First-principles data

[r2SCAN meta-GGA] tongbaite (chrome carbide): average volume per atom = 8.9 Å³/atom; vs measured: volume = 8.98 Å³/atom (diffraction)
[r2SCAN meta-GGA] CsBi4Te6 [C2/m]: average volume per atom = 38.3 Å³/atom; vs measured: volume = 36.49 Å³/atom (293 K, diffraction)
[HSEsol] honeycomb lithium iridate: average volume per atom = 8.8 Å³/atom
[LAK] Pb3Bi2S6 [Cmcm] (remark: it relaxed far from the starting structure): average volume per atom = 28.1 Å³/atom; vs measured: volume = 25.89 Å³/atom (diffraction)
[r2SCAN meta-GGA] KTP-type thallium titanyl phosphate: average volume per atom = 13.9 Å³/atom; vs measured: volume = 13.72 Å³/atom (293 K, diffraction)
[r2SCAN0] hexagonal BaSn₅ [P6/mmm]: average volume per atom = 29.6 Å³/atom
[HSE06+D3] o-Ni₄B₃: average volume per atom = 7.9 Å³/atom; vs measured: volume = 8.36 Å³/atom (diffraction)
[vdW-DF3-opt2] TmPt3 [Pm-3m]: average volume per atom = 16.7 Å³/atom; vs measured: volume = 16.48 Å³/atom (diffraction)